DFT results

1. PaBrCl$_{3}$ (space group C2/m, no. 12): r2SCAN+rVV10 occupation n_6d per Pa atom 2.1, occupation n_5f per Pa atom 1.8, band center ε_5f − E$_{VBM}$ of occupied Pa states -1.42 eV, occupation n_4p per Br atom 5.2, band center ε_4p − E$_{VBM}$ of occupied Br states -3.14 eV, occupation n_3p per Cl atom 5.2
2. TlHgScF6 (space group P312): DFT (r2SCAN) mean Tl Bader volume 32.2 Å3, mean Hg Bader volume 19.5 Å3, mean Sc Bader volume 8.2 Å3, mean F Bader volume 17.1 Å3
3. AlVFe$_{2}$ (space group P4/mmm, no. 123): hybrid DFT (HSE06) highest Fe on-site moment magnitude within atom-centered spheres 1.26 μB
4. ordered Cs$_{2}$Rb$_{0.5}$K$_{0.5}$As (space group P$\bar{6}$m2, no. 187): r2SCAN+SOC valence-band spin splitting Δ$_{v}$ 0.00 meV, valence-band spin-splitting coefficient α 0.06 eV Å, spin splitting Δ$_{CB}$ 0.00 meV
5. BiAu$_{3}$Ca (space group Cmcm, no. 63): DFT (r2SCAN) interband contribution to ε$_{2}$ at 0.5 eV 103, interband contribution to ε$_{2}$ at 0.75 eV 55, interband contribution to ε$_{2}$ at 1 eV 35, interband contribution to ε$_{2}$ at 1.25 eV 26, interband contribution to ε$_{2}$ at 1.5 eV 19, interband contribution to ε$_{2}$ at 2 eV 15
6. Al$_{4}$Ni$_{15}$Mn (space group P4/mmm, no. 123): DFT (r2SCAN) mean Bader charge on manganese atoms 0.69 e, mean Bader charge on nickel atoms -0.59 e, mean Bader charge on aluminum atoms 2.05 e
7. ReK$_{2}$Rb$_{3}$O$_{6}$ (space group C2/m, no. 12): r2SCAN shifted to the HSE06 gap E$_{onset}$ (direct absorption, α = 1/μm) 4.04 eV, theoretical absorption threshold measured from the band-gap energy 0.29 eV, E$_{onset}$ (direct absorption, α = 10/μm) 4.33 eV, 589 nm absorption coefficient due to k-conserving transitions 0.00 per μm, maximum theoretical PV efficiency for a 0.5-micrometer-thick absorber (direct absorption only) 0.0 %
8. C5H15NO6P2 (space group P-1): r2SCAN+rVV10 occupation n_2p per C atom 3.2, band center ε_2p − E$_{VBM}$ of occupied C states -3.63 eV, occupation n_1s per H atom 0.6, band center ε_1s − E$_{VBM}$ of occupied H states -4.75 eV, occupation n_3p per P atom 1.3, band center ε_3p − E$_{VBM}$ of occupied P states -4.88 eV
9. ordered AgGa$_{0.5}$Al$_{1.5}$ (space group P2$_{1}$/m, no. 11): DFT (r2SCAN) CIE L* 88, a* coordinate in CIELAB color space -1, CIE 1976 b* coordinate 0.00, CIELAB chroma C* 1
10. ordered Ta$_{1.5}$Nb$_{0.5}$S$_{3}$ (space group P6$_{3}$22, no. 182): DFT (r2SCAN) in-plane (ab) electron effective mass 1.5 m_0, electron effective mass along c 0.66 m_0
11. SnNi$_{8}$Fe$_{2}$ (space group C2/m, no. 12): DFT (r2SCAN) mean Bader charge on iron atoms 0.46 e, mean Bader charge on nickel atoms -0.18 e, mean Bader charge on tin atoms 0.48 e
12. Ag$_{3}$KTe$_{2}$ (space group C2/m, no. 12): r2SCAN+rVV10 volume per atom 27 Å³ per atom [experimental value: volume 27.66 Å³/atom (diffraction)]
13. TaTi$_{3}$N (space group Pm$\bar{3}$m, no. 221): DFT (r2SCAN) interband contribution to ε$_{2}$ at 0.5 eV 23, interband contribution to ε$_{2}$ at 0.75 eV 37, interband contribution to ε$_{2}$ at 1 eV 34, interband contribution to ε$_{2}$ at 1.25 eV 36, interband contribution to ε$_{2}$ at 1.5 eV 34, interband contribution to ε$_{2}$ at 2 eV 22
14. CmIO$_{5}$ (space group C2/c, no. 15): DFT (r2SCAN) hole band mass in a direction inclined at 7° to [100] 2.6 m_0, hole effective mass along b 5.8 m_0, m$_{h}$* (7° from c*) 38 m_0
15. Nb$_{4}$YN$_{6}$ (space group Cmcm, no. 63): DFT (r2SCAN) interband contribution to ε$_{2}$ at 0.5 eV 24, interband contribution to ε$_{2}$ at 0.75 eV 13, interband contribution to ε$_{2}$ at 1 eV 16, interband contribution to ε$_{2}$ at 1.25 eV 23, interband contribution to ε$_{2}$ at 1.5 eV 31, interband contribution to ε$_{2}$ at 2 eV 20
16. PtSr$_{2}$N$_{2}$ (space group I4/mmm, no. 139): DFT (r2SCAN) Curie-Weiss temperature θ$_{CW}$ -409 K
17. UCe$_{2}$Cs$_{2}$S$_{6}$ (space group C2/m, no. 12): r2SCAN+rVV10 m$_{e}$* 19.00 m_0
18. C24H20N4O4 (space group P-1): r2SCAN+rVV10 elastic constant C$_{11}$ 16.2 GPa, elastic constant C$_{12}$ 14.6 GPa, elastic constant C$_{13}$ 15.3 GPa, elastic constant C$_{22}$ 30.2 GPa, elastic constant C$_{23}$ 20.2 GPa, elastic constant C$_{33}$ 37.6 GPa
19. Ti3Zn2Ga (space group Cmmm): DFT (r2SCAN) elastic constant C$_{11}$ 172 GPa, elastic constant C$_{12}$ 80.9 GPa, elastic constant C$_{13}$ 98.6 GPa, elastic constant C$_{22}$ 171 GPa, elastic constant C$_{23}$ 101 GPa, elastic constant C$_{33}$ 156 GPa
20. Na$_{3}$NpO$_{6}$H$_{2}$ (space group Fdd2, no. 43): DFT (r2SCAN) mean Na Bader volume 8.9 Å3, mean Np Bader volume 13.6 Å3, mean O Bader volume 17.8 Å3, mean H Bader volume 2.4 Å3
21. Rb5SbO4Br2 (space group Amm2): r2SCAN+rVV10 shifted to the HSE06 gap refractive index along the a axis at 589 nm 1.69, index of refraction along b at a wavelength of 589 nm 1.68, refractive index at 589 nm for light polarized along c 1.70
22. AlAgBa$_{2}$S$_{4}$ (space group P2$_{1}$/c, no. 14): r2SCAN+rVV10 shifted to the HSE06 gap index of refraction along b at a wavelength of 589 nm 2.28, RI at 589 nm (close to the ab-plane normal) 2.35, refractive index for 589 nm light polarised at an angle of 5° to the a-axis 2.39
23. La5Mg (space group P-62m): DFT (r2SCAN) 400–700 nm absorption cross section per volume of a sphere in water in the small-particle limit 15 μm²/μm³, 700–1350 nm absorption cross section per volume of a sphere in water in the small-particle limit 3.2 μm²/μm³
24. PuTl$_{2}$Li$_{2}$Se$_{4}$ (space group C2/m, no. 12): r2SCAN+rVV10 hull distance 28 meV atom⁻¹, atomization energy per atom 3.65 eV per atom, mass density 7.14 g/cm³, ΔE$_{f}$ with SOC -1.128 eV per atom